Computed values

tetragonal Pd₆MgY (space group P4/mmm)
functional: SOGGA
atomic volume: 16 Å³/atom

Mg3Sc2Ru (space group P4/mmm)
functional: MACE-MPA-0 (machine-learned potential)
frequency of the lowest Γ-point optical mode (negative values denote imaginary frequencies): 90.84 cm-1

alpha-nitrogen (N), under 3 GPa pressure
functional: PBEsol+D3(BJ)
remark: without LO-TO splitting
maximum zone-center phonon frequency (no LO-TO splitting): 2368 cm-1
experimental value: N2 (Pa-3) at ambient pressure: highest zone-centre phonon = 2328 cm⁻¹ (Raman)

Sn5Ge3 (space group P1)
functional: HSE06
mean density of states in a window of roughly ±0.2 eV centred on E_F: 0.109 states/eV per atom

anti-CdI2-type Ti2O (space group P-3m1), +3% shear strain between [11-20] and [1-100]
functional: r2SCAN
frequency of the lowest Γ-point optical mode (negative values denote imaginary frequencies): 163.0 cm-1

orthorhombic RhLa₂Ge (space group Amm2)
functional: PBEsol
frequency of the lowest Γ-point optical mode (negative values denote imaginary frequencies): 61.17 cm-1

orthorhombic Cd₂MgSSe₂ (space group Immm)
functional: optB88-vdW
remark: doubtful: it includes the strain energy of another functional's geometry
heat of formation: -0.8 eV atom⁻¹

trigonal CrHfC (space group P3m1)
functional: PBEsol
mean density of states in a window of roughly ±0.2 eV centred on E_F: 0.924 states/eV per atom
average v_F: 2.053 10⁵ m/s
degree of spin polarisation around E_F: -20.09 %
second-order elastic constant C11: 363.1 GPa
second-order elastic constant C12: 73.55 GPa
second-order elastic constant C13: 110.2 GPa

tetragonal FeTi₄ (space group I4/m), under 6 GPa pressure
functional: MACE-MPA-0 (machine-learned potential)
remark: without LO-TO splitting
maximum zone-center phonon frequency (no LO-TO splitting): 250 cm-1

Y2Ru4Ge2AsP (space group Amm2)
functional: PBEsol+SOC
mean density of states in a window of roughly ±0.4 eV centred on E_F: 0.410 states/eV per atom

SiGe (space group P3m1), at 1.5 GPa
functional: HSE06
atomic volume: 21 Å³/atom

monoclinic In₂CdSe₂Te₂ (space group C2)
functional: HSE06
atomic volume: 33 Å³/atom

cubic ZnAuRuV (space group F4̄3m)
functional: PBEsol
atomic volume: 14 Å³/atom

monoclinic Al₄GaInP₂As₄ (space group Cm), biaxially strained by +3% in the (100) plane, cell otherwise fixed
functional: r2SCAN+D3(BJ)-ATM
calculated electronic band gap: 1.6 eV

Ag3Au2Sn (space group C2)
functional: PBEsol
heat of formation: -0.1 eV atom⁻¹

rhombohedral Ni₃Si₂ (space group R3̄m)
functional: MACE-MPA-0 (machine-learned potential)
heat of formation: -0.5 eV atom⁻¹
experimental value: Ni3Si2 (Cmc21): formation enthalpy = -232.3 kJ/mol (298 K)

orthorhombic yttrium fluorosulfide (space group Pnma), fixed LaSF cell
functional: DD-r2SCANH
calculated direct band gap: 4.984 eV

hexagonal Pt₃Fe₃Sb₂As (space group P6̄), fixed Fe₃Ni₃Sb₂As cell
functional: r2SCAN
net spin moment: 0.9 μB per atom

Zr2AgIn (space group Pmmm)
functional: PET-OMAD-S (machine-learned potential)
remark: without LO-TO splitting
maximum zone-center phonon frequency (no LO-TO splitting): 208 cm-1

orthorhombic Rh₂MgCaN₂ (space group Fmmm)
functional: r2SCAN
mean density of states in a window of roughly ±0.4 eV centred on E_F: 0.390 states/eV per atom

NaIrF6 (space group R-3), +1.5% uniaxial strain along [1-100]
functional: r2SCAN
remark: doubtful: the cells may be in different spin or electronic states, so their differences needn't come from the stated change
d_min(F–first shell): 1.880 Å
maximum first-shell bond length around fluorine: 1.905 Å
mean transverse normal strain: -0.020 %

SrScZn2Ga2 (space group P-3m1)
functional: PBEsol
electrical resistivity at 300 K: 24 micro-ohm cm

Ga3P2Sb (space group P3m1)
functional: HSE06
calculated direct band gap: 0.518 eV
experimental value: Ga3P2Sb (alloy, F-43m): band gap = 1.65 eV (film)

orthorhombic NiMg₂O₃ (space group Immm), ε_[100] = -0.5%, uniaxial
functional: r2SCAN+rVV10
atomic volume: 9 Å³/atom